{"compound": "Mo-Pd compound MoPd4", "space_group": "I4/m, no. 87", "system": "under biaxial strain of +2% in the (001) plane", "method": "SevenNet-l3i5 (machine-learned potential)", "remark": "without LO-TO splitting", "highest zone-center phonon frequency [cm-1]": 185}
{"compound": "WTe2", "space_group": "R3m", "method": "LDA", "remark": "without LO-TO splitting", "highest zone-center phonon frequency [cm-1]": 239}
{"compound": "β-GaTe", "experiment": "GaTe (P63/mmc): highest zone-centre phonon = 287.1 cm⁻¹ (film, micro-Raman)", "method": "LDA", "remark": "without LO-TO splitting", "highest zone-center phonon frequency [cm-1]": 291}
{"compound": "Zn2GeSiSbP3", "space_group": "P1, no. 1", "system": "in the Zn2SnSiSbP3 lattice", "method": "r²SCAN", "remark": "without LO-TO splitting", "highest zone-center phonon frequency [cm-1]": 418}